DFT results

When In2GaP2As (P3m1) is calculated with PBEsol, the volume is 24.5 Å³ per atom.

We ran r2SCAN on A15 V3Si (Pm-3n) (at 4 GPa) and found that its volume is 12.6 Å³ per atom. As measured, V3Si (Pm-3n) at ambient pressure has a volume of 13.24 Å³/atom (diffraction).

When TiO2 (P6222) (-1% biaxial strain in the (10-10) plane) is calculated with optB88-vdW, the volume is 19.8 Å³ per atom. As measured, unstrained TiO2 (P42/mnm) has a volume of 10.41 Å³/atom (diffraction).

We ran PET-OMat-S (machine-learned potential) on Hf2Ti2CrC5 (hafnium titanium chromium carbide) (R-3m) (+1% biaxial strain parallel to (0001)) and found that its volume is 11.0 Å³ per atom.